Calculated properties

formula & space group & case & functional & remark & result & lab value \\
\hline
RuNi3Si8 & P4/mmm, no. 123 & - & GFN1-xTB (tight binding) & without LO-TO splitting & highest Γ-point phonon frequency 294 cm-1 & - \\
BiNbBr8 & C2/m & -1.5% biaxial strain in the (001) plane & PBE+D3(BJ) & - & V/N 31.5 Å^3/atom & - \\
Si2CSn & Pmm2 & - & PBE & - & V/N 17.9 Å^3/atom & - \\
SnO2 & P3_221, no. 154 & - & WC & - & V/N 16.9 Å^3/atom & SnO2 (P42/mnm): volume = 11.91 Å³/atom (diffraction) \\
Hf2Ti3Mo3N8 & Pm, no. 6 & under an applied pressure of 15 GPa & r²SCAN & - & electronic density of states near the Fermi level (within about 0.4 eV) 0.353 states/eV per atom & - \\
MgZnTi2O6 & R3 & - & rigid-ion Morse (force field) & - & V/N 10.5 Å^3/atom & - \\
GeSi5 & P2/m, no. 10 & under an applied pressure of 3 GPa & SevenNet-0 (machine-learned potential) & - & lowest zone-centre optic mode frequency (negative when imaginary) 91.22 cm-1 & - \\
Ta5NbN6 & P-6 & - & SevenNet-0 (machine-learned potential) & - & lowest zone-centre optic mode frequency (negative when imaginary) 91.07 cm-1 & - \\
Ni2HfTiO6 & R3 & +1.6% biaxial strain in the (0001) plane & PBEsol & - & magnetic moment per atom 0.40 μ_B/atom & - \\
CdHg5Te6 & C2 & - & LDA & - & CBM effective mass 0.27 mₑ & - \\
YRe2SiC & Cmcm, no. 63 & +3.6% shear deformation between [010] and [001] & PBEsol & - & electronic density of states near the Fermi level (within about 0.2 eV) 0.412 states/eV per atom; strain energy Es 5.372 meV/atom; σ_shear 2.963 GPa & - \\
B2 RuAl & Pm-3m & -0.8% uniaxial strain along [001] & PBEsol & - & density 8.092 g/cm^3; average nearest-neighbour interatomic distance 2.575 Å; shortest center-to-vertex distance in the Al coordination polyhedron 2.575 Å; first-shell Al bond distance (max.) 2.575 Å; average transverse strain 0.256 % & unstrained RuAl (B2, Pm-3m): density = 7.95 g/cm³ \\
MgGeN2 & R-3m & - & PBE & - & unit-cell parameter a 2.992 Å; cell length c 15.03 Å; density 5.341 g/cm^3; average nearest-neighbour interatomic distance 2.098 Å; shortest center-to-vertex distance in the N coordination polyhedron 2.060 Å; first-shell N bond distance (max.) 2.213 Å & MgGeN2 (Pna21): density = 4.41 g/cm³ (X-ray density, X-ray powder diffraction) \\
WO3 & Pm-3m, no. 221 & under biaxial strain of -1% in the (001) plane & AM05 & - & V/N 13.6 Å^3/atom & unstrained WO3 (P21/c): volume = 13.24 Å³/atom (diffraction) \\
ZnAl2GeN4 & Pm, no. 6 & in the ZnAl2SnN4 lattice & PBE & - & CBM effective mass 0.19 mₑ & - \\
InSbSTe2 & R3m & - & optB88-vdW & - & lowest zone-centre optic mode frequency (negative when imaginary) 31.80 cm-1 & - \\
2H-SiC & - & -2.25% strain along [11-20], no Poisson relaxation & PET-OMat-S (machine-learned potential) & - & strain energy Es 8.533 meV/atom; axial stress under uniaxial loading (tensile positive) -11.69 GPa & - \\
low-temperature 2H-BaMnO3 & - & uniaxial [0001] strain of -0.5% & PBEsol & - & unit-cell parameter a 9.837 Å; cell length c 4.868 Å; density 5.868 g/cm^3; average nearest-neighbour interatomic distance 2.074 Å; shortest center-to-vertex distance in the Ba coordination polyhedron 2.783 Å; first-shell Ba bond distance (max.) 2.870 Å & unstrained BaMnO3 (P63cm): a = 9.847, c = 4.808 Å (diffraction); unstrained BaMnO3 (β, hexagonal, P63/mmc): density = 6.07 g/cm³ (pycnometry) \\
rock-salt MgS & Fm-3m & - & r²SCAN & - & compression modulus 82 GPa & bulk modulus = 78.9 GPa \\
CsMnSb & P4/nmm & - & PBE+U & - & largest atomic spin magnetic moment 4.515 μB & ordered moment = 4.31 μB (for Mn, at 10 K, by neutron diffraction) \\
TiAl & P4/nmm, no. 129 & uniaxial [110] strain of +1% & RPBE & doubtful & strain energy Es 0.503 meV/atom & - \\
Ta3Al3C5 & P6_3/mmc, no. 194 & uniaxial [1-100] strain of +0.5% & PBEsol & - & average transverse strain -0.138 % & - \\
Co2CuSn & F-43m, no. 216 & under an applied pressure of 1.5 GPa & PBEsol & - & V/N 12.8 Å^3/atom & - \\
BiSb3Se3Te3 & R3m, no. 160 & - & MACE-MPA-0+D3(BJ) (machine-learned potential) & - & G_VRH 17.21 GPa; VRH Young's modulus 44.25 GPa & - \\